Simulation summary

Rb2BiOF5 [No. 107] by SevenNet-0 (machine-learned potential) → atomic volume 21.5 Å³ per atom
Na2CoO2 [No. 166] by SevenNet-0 (machine-learned potential) → atomic volume 17.4 Å³ per atom
TiMo2S4Se2 [No. 164] by DFT-LDA (remark: doubtful: it includes the strain energy of another functional's geometry) → ΔH_f -0.88 eV/atom
Ca2ZnH3O3F3 [Cm] by r²SCAN → highest Γ-point phonon frequency of the simulation cell 3590 cm⁻¹
zinc-blende BN, +1.2% uniaxial strain parallel to [001] by AM05 → atomic volume 5.9 Å³ per atom [expt.: unstrained BN (F-43m): volume = 5.91 Å³/atom (diffraction)]
ZrNbP [No. 139] by r2SCAN+SOC → D(E) averaged from about 0.2 eV below to about 0.2 eV above E_F 0.494 states/eV per atom
Ba3As2Sb [No. 189] by r2SCAN+D3(BJ) → ΔH_f -1.26 eV/atom
SrCO3 [No. 160], +2% uniaxial strain parallel to [1-100] by r²SCAN → average strain perpendicular to the loading direction -0.672 %
famatinite-type In3GaAs4 by PET-OMAD-S (machine-learned potential) → incompressibility 55 GPa
Sb2S2Se [No. 166] by PET-MAD-S 1.6+D3(BJ) (machine-learned potential) → C44 22.33 GPa, Poisson's ratio (Voigt–Reuss–Hill average) 0.264
Hf5GeN8 [R-3m] by PBEsol+SOC (remark: doubtful: it includes the strain energy of another functional's geometry) → ΔE_mix vs. Fd-3m Ge3N4 and Fd-3m Hf3N4 97.41 meV atom⁻¹
NaIn2GaI4 [P2/m], -0.75% uniaxial strain along [001] by HSE → calculated lowest direct band-gap energy E_dir 1.920 eV
Sc4CB [No. 10] by HSE → ΔH_f -0.33 eV/atom
YAu2Al [No. 225] by DFT-LDA → softest optical mode frequency at q = 0 (negative if unstable) 68.48 cm⁻¹
TaCo2Cu [P4/mmm] by EAM (force field) (remark: doubtful: it relaxed to a cell whose proportions differ from the given one's by over 8%) → atomic volume 12.4 Å³ per atom
Bi2SO6 [No. 68] by r²SCAN → one-third of the trace of the high-frequency dielectric tensor 4.801, n_avg (long-wavelength limit, mean over directions) 2.191